First-principles data

Cu (space group Fm-3m)
functional: HSE12
calculated E<sub>g</sub>: 0.00 eV
measured: band gap 0 eV (a metal, no gap)

In<sub>3</sub>Te<sub>4</sub> (space group R-3m, #166), +1% biaxial strain in the (0001) plane
functional: LDA
average DOS within approximately ±0.2 eV of the Fermi level: 0.258 states/eV per atom
energy relative to the unstrained structure: 1.441 meV/atom
mean in-plane stress (negative in compression): 0.714 GPa

C40 chromium disilicide (space group P6<sub>2</sub>22, #180), -1.5% biaxial strain in the (0001) plane
functional: PET-OMat-S (machine-learned potential)
Tr(κ<sub>L</sub>)/3 at room temperature: 23.05 W m-1 K-1
in-plane (⊥ c) lattice thermal conductivity at room temperature: 23.11 W m-1 K-1
κ<sub>ph</sub> ∥ c at room temperature: 22.93 W m-1 K-1
average lattice thermal conductivity of the isotopically pure crystal at room temperature: 24.10 W m-1 K-1
measured: unstrained CrSi2 (P6222): thermal conductivity 6 W/(m K) (ceramic, 298 K, pressed and sintered), thermal conductivity 10.5 W/(m K) (single crystal, in the basal plane, 300 K, less the electrons' part), thermal conductivity 14.5 W/(m K) (single crystal, along c, 300 K, less the electrons' part)

Mg<sub>2</sub>CdZnS<sub>4</sub> (space group P-42m, #111)
functional: PBEsol
remark: without LO-TO splitting
highest Γ-point phonon frequency: 348 cm-1